First-principles data

Compound & Space group & Functional & Volume [Å³/atom] & experimental value \\
\hline
Ir₂Zn₂B & No. 127 & DFT (PBEsol) & 13.2 & Ir2Zn2B (Cmcm): volume = 12.73 Å³/atom (diffraction) \\
Sr₅Ir₁₆O₃₂ & No. 8 & r2SCAN meta-GGA & 14.4 & - \\
Sc₅As₄Se & No. 71 & r²SCAN+rVV10 & 20.3 & - \\
BiAl₄₀N₃₉ & No. 8 & r2SCAN meta-GGA & 10.7 & - \\
Ba₂CmMoO₆ & No. 2 & r²SCAN+U & 15.4 & - \\
HfTe8 & R-3 & r²SCAN+rVV10 & 33.5 & - \\
BaSr₈CaBe₄Ti₂N₁₂ & No. 129 & r2SCAN meta-GGA & 16.6 & - \\
ThCd₁₆Ge₁₅As₃₂ & No. 81 & HSEsol & 25.0 & - \\
Ca₁₀(O₂)(PO₄)₆ & No. 1 & r2SCAN meta-GGA & 12.6 & - \\
B₁₈C₅N₁₇ & No. 82 & r2SCAN meta-GGA & 5.9 & - \\
TmAu2 & I4/mmm & r2SCAN meta-GGA & 20.0 & volume = 19.69 Å³/atom (diffraction) \\
KY₃Te₄ & No. 166 & r²SCAN+rVV10 & 31.8 & - \\
Mo₂OS₃ & No. 160 & r2SCAN meta-GGA & 17.7 & - \\
Zr4AlPb2N2 & P63/mmc & r2SCAN meta-GGA & 19.6 & - \\
SnWO₄ & No. 15 & r2SCAN meta-GGA & 14.9 & SnWO4 (Pnna): volume = 13.65 Å³/atom (diffraction) \\
HfNb3Se2 & P4mm & r²SCAN+rVV10 & 19.6 & - \\